DFT results

1. ZrKF₅ [Immm]: SevenNet-l3i5+D3(BJ) (machine-learned potential) volume per atom 20.6 Å3/atom; vs experiment: ZrKF5 (P-1): volume 13.64 Å³/atom (293 K, diffraction)
2. Ag2CuAl2 [Imm2], (010) surface, 7.5 Å film: r2SCAN+SOC E_vac − E_F 4.23 eV
3. BiAg₅Te₆ (010) surface [C2/m], thickness t = 6.2 Å: r2SCAN meta-GGA N(E) within ~0.2 eV of E_F 0.768 states/eV per atom
4. In₂Y₆C (111) surface [Fm3̄m], thickness t = 16.8 Å: DFT (PBEsol) E_vac − E_F 3.60 eV
5. SnBaS₃ (010) surface [Pnma], thickness t = 7.9 Å: DFT (PBEsol) ionisation energy 5.35 eV
6. Ga₉Cu₂Sc₃ [C2/m]: r2SCAN+SOC N(E) within ~0.4 eV of E_F 0.325 states/eV per atom
7. Sn₂PbS₂Se (100) surface [Cmc2₁], thickness t = 11.3 Å: OFR2 ionisation energy 4.42 eV
8. Zn₃PtY₃Si₂ (101̄0) surface [P6̄2m], thickness t = 5.9 Å: r2SCAN+D3(BJ)-ATM E_vac − E_F 3.10 eV